Calculated properties

| Compound | Symmetry | Case | lab value | Theory | Remark | Highest-frequency Γ mode without LO–TO splitting [cm⁻¹] |
|---|---|---|---|---|---|---|
| MoS2 | - | two-dimensional (2D) nanosheet, in-plane uniaxial ε = +1.6%, ⊥ shortest lattice translation | - | PBE | without LO-TO splitting | 456 |
| Hf5C2N3 | R-3m, no. 166 | - | - | PET-MAD-S 1.6 (machine-learned potential) | without LO-TO splitting | 605 |
| ordered Hf0.5Zr0.5GeO4 | Cm, no. 8 | - | - | PBEsol | without LO-TO splitting | 874 |
| NbZrMo2Si8 | Amm2, no. 38 | - | - | MACE-MPA-0 (machine-learned potential) | doubtful: it relaxed to a cell whose proportions differ from the given one's by over 8%; without LO-TO splitting | 401 |
| SnPtS4 | P-3m1, no. 164 | - | - | r2SCAN+rVV10 | without LO-TO splitting | 363 |
| rock salt TiN | - | +3% equibiaxial strain in (110), other strain components zero | - | PET-OMAD-S (machine-learned potential) | without LO-TO splitting | 494 |
| Co2Pd | P-3m1 | -2% biaxial strain in the (0001) plane | - | MEAM (force field) | without LO-TO splitting | 297 |
| Pb2BiNbO6 | Pmm2, no. 25 | - | - | MACE-MPA-0 (machine-learned potential) | without LO-TO splitting | 814 |
| Ti | P6/mmm, no. 191 | - | - | LDA | without LO-TO splitting | 224 |
| gamma-CuCl | - | +2% strain along [001], no Poisson relaxation | unstrained CuCl (F-43m): highest zone-centre phonon = 173 cm⁻¹ (single crystal, 80 K, Raman) | PBEsol | without LO-TO splitting | 161 |
| CoAl3 | Pm-3m, no. 221 | +2.4% uniaxial deformation along [111] | - | SevenNet-l3i5 (machine-learned potential) | without LO-TO splitting | 430 |
| SrCdF4 | P4/mmm | - | - | PET-MAD-S 1.6 (machine-learned potential) | without LO-TO splitting | 380 |
| HfNbSnO6 | Imm2, no. 44 | - | - | MACE-MPA-0 (machine-learned potential) | without LO-TO splitting | 611 |
| MgHg2O3 | Cmc21, no. 36 | - | - | AM05 | without LO-TO splitting | 572 |
| CuAu-ordered Ga2AsP | P-4m2 | - | - | PET-OMat-S+D3(BJ) (machine-learned potential) | without LO-TO splitting | 347 |
| LuScSi2O7 | C2, no. 5 | - | - | PBEsol | without LO-TO splitting | 1097 |
| AgCuCl2 | P3m1, no. 156 | (0001) plane strained biaxially by +1.2% | - | PBE | without LO-TO splitting | 233 |
| CuSbSe2 | P3m1, no. 156 | - | CuSbSe2 (Pnma): highest zone-centre phonon = 223.1 cm⁻¹ (film, far-infrared FTIR) | LDA | without LO-TO splitting | 240 |
| MnPt3O8 | C2/m | - | - | MACE-MPA-0 (machine-learned potential) | without LO-TO splitting | 611 |
| MgSeO | R3 | - | - | MACE-MPA-0 (machine-learned potential) | without LO-TO splitting | 486 |
| zinc-blende AlP | F-43m | +2.4% biaxial strain in the (110) plane | unstrained AlP (F-43m): zone-centre TO phonon = 54.6 meV (300 K) | GFN1-xTB (tight binding) | without LO-TO splitting | 358 |
| TiSiO4 | I-4, no. 82 | - | - | PBE+U | without LO-TO splitting | 989 |
| Mg2Cd2STe3 | Pmm2 | - | - | PET-OMat-S (machine-learned potential) | without LO-TO splitting | 314 |
| B1 ZnO | - | +1% equibiaxial strain in (001), other strain components zero | ZnO (P63mc): highest zone-centre phonon = 552 cm⁻¹ (the silent B1 mode, at 10 K, by inelastic neutron scattering, on a single crystal) | PET-MAD-S 1.6+D3(BJ) (machine-learned potential) | without LO-TO splitting | 270 |
| PbSrTi2O6 | Amm2, no. 38 | - | - | PBEsol | without LO-TO splitting | 720 |
| GeS | - | two-dimensional (2D) nanosheet, -3% in-plane biaxial strain | - | PBE | without LO-TO splitting | 325 |
| ZrNb3Si4 | Pm, no. 6 | - | - | PET-OMat-S (machine-learned potential) | without LO-TO splitting | 433 |
| TaW2 | Fmmm, no. 69 | (001) plane strained biaxially by +2.4% | - | EAM (force field) | without LO-TO splitting | 199 |
| rutile GeO2 | - | - | highest zone-centre phonon = 870 cm⁻¹ (rutile, single crystal, B2g, Raman) | PET-OMat-S (machine-learned potential) | without LO-TO splitting | 781 |
| TaWC2 | P-3m1, no. 164 | - | - | PBEsol | without LO-TO splitting | 679 |
| RuIrGeSi | P4mm, no. 99 | - | - | optB88-vdW | without LO-TO splitting | 365 |
| WMoSe4 | P-6m2 | +2.4% biaxial strain in the (0001) plane | - | PET-OMAD-S+D3(BJ) (machine-learned potential) | without LO-TO splitting | 347 |